Calculated properties

We ran PET-OMat-S (machine-learned potential) on Co2Cu3Ni3 [P-4m2, tetragonal] and found that its E_form is 0.09 eV per atom.

We ran PBE on A15 SiTa3 [Pm-3n, cubic] (uniaxial strain ∥ [110]: -1.5%) and found that its atomic volume is 16.8 Å^3/atom.

When a free-standing 2D crystal of ordered AlSe0.5S0.5 (ε_biax = +2% in plane) is calculated with HSE06@PBE (remark: doubtful), the E_vac − E_CBM is 3.67 eV.

When ordered W0.5Mo0.5Te2 [P-6m2, hexagonal] (ε_biax = -0.8% in the (0001) plane) is calculated with GLLB-SC, the calculated E_gap is 1.05 eV.

We ran PBEsol on LiCo2S2O2 [Cm] (+1.6% biaxial strain in the (001) plane) and found that its atomic volume is 11.8 Å^3/atom.

We ran PBE+D3(BJ) on ordered TiSnS2.5Te1.5 [Pm, monoclinic] (ε_biax = -1.2% in the (001) plane) and found that its maximum distance from Ti to its first-shell neighbors is 2.477 Å and its strain along the (001) plane normal is 0.939 %.

When Fe2Co3Ni3 [P-4m2] (-2% biaxial strain in the (001) plane) is calculated with PBE, the unit-cell parameter a is 3.488 Å, the cell parameter along the c axis is 7.157 Å, the theoretical density is 8.859 g cm⁻³, the average nearest-neighbour interatomic distance is 2.466 Å, the shortest Ni nearest-neighbour distance is 2.466 Å and the maximum distance from Ni to its first-shell neighbors is 2.506 Å.

We ran PBEsol on bcc Fe [Im-3m] (+3% biaxial strain in the (111) plane) and found that its electronic DOS in a window of about ±0.2 eV centered on the Fermi energy is 0.930 states/eV per atom, its Fermi velocity averaged over the Fermi surface is 4.038 10⁵ m/s, its electron spin polarization in an energy window around EF is 42.41 %, its maximum site-projected spin moment is 2.187 μB and its mean in-plane stress (negative in compression) is 11.08 GPa. Experimentally, unstrained Fe (α, Im-3m) has an ordered moment of 2.175 μB (for Fe, 300 K, spin moment).

When S3SeSnV [P3m1, trigonal] (uniaxial strain ∥ [1-100]: -3.6%) is calculated with LDA, the magnetization M is 0.18 μB per atom.

When ordered Sr0.5Ca0.5TiO3 [P4/mmm, tetragonal] is calculated with PBE, the E_form is -3.13 eV per atom.

We ran PBE+D3(BJ) on a free-standing 2D crystal of Mo3SeTe7V and found that its E_form is -0.22 eV per atom.

We ran PBE on CoCuPt2 [P2/m, monoclinic] and found that its calculated E_gap is 0.00 eV.

When CuPt-ordered GaAlAs2 [R3m] (-2.25% uniaxial strain along [0001]) is calculated with GFN1-xTB (tight binding), the lowest q = 0 optical phonon frequency ν_opt (minus sign if imaginary) is 40.03 cm^-1.

When Ag2PdBr4 [P4/mmm] is calculated with r2SCAN, the atomic volume is 26.4 Å^3/atom.

When Ag5AuSn2 [Pmm2, orthorhombic] is calculated with PBEsol, the electronic DOS in a window of about ±0.2 eV centered on the Fermi energy is 0.297 states/eV per atom.

When Ca2InMnO5 [Ima2, orthorhombic] is calculated with r2SCAN, the magnetization M is 0.44 μB per atom.

We ran LDA on Sr3ZrHfTiO9 [Amm2] (-0.75% biaxial strain in the (100) plane) and found that its atomic volume is 12.8 Å^3/atom.

When antiperovskite Fe2NNi2 [P4/mmm, tetragonal] is calculated with PBEsol (remark: doubtful: it includes the strain energy of another functional's geometry), the E_form is -0.03 eV per atom.

When ZnAl2O4 spinel [Fd-3m] is calculated with PBE+D3(BJ), the calculated E_gap is 3.84 eV.

We ran PBE+D4 on ordered Na3OBr0.5I0.5 [P4/mmm, tetragonal] and found that its reciprocal of the direction-averaged inverse hole effective mass is 1.347 mₑ.

When CoLiO2 [P4/mmm, tetragonal] is calculated with PBEsol, the atomic volume is 7.8 Å^3/atom. Experimentally, CoLiO2 (R-3m) has a volume of 8.04 Å³/atom (298 K, diffraction).

When O3W [Pbca, orthorhombic] is calculated with PBE, the calculated E_gap is 1.29 eV. In experiments on O3W (phase not stated), the band gap is 2.8 eV (indirect, approximate).

When HgGeSe2 [Pmn21] (+2.4% biaxial strain in the (001) plane) is calculated with SCAN (remark: doubtful: it relaxed to a cell whose proportions differ from the given one's by over 8%), the calculated E_gap is 0.63 eV.

When ordered HgSe0.25Te0.75 [R3m, rhombohedral] is calculated with Stillinger-Weber (force field), the G_Hill is 15.23 GPa, the Young's modulus E in the Hill approximation is 41.00 GPa, the elastic stiffness c11 is 66.84 GPa, the elastic stiffness c12 is 34.56 GPa, the elastic stiffness c13 is 31.90 GPa and the elastic stiffness c33 is 68.97 GPa.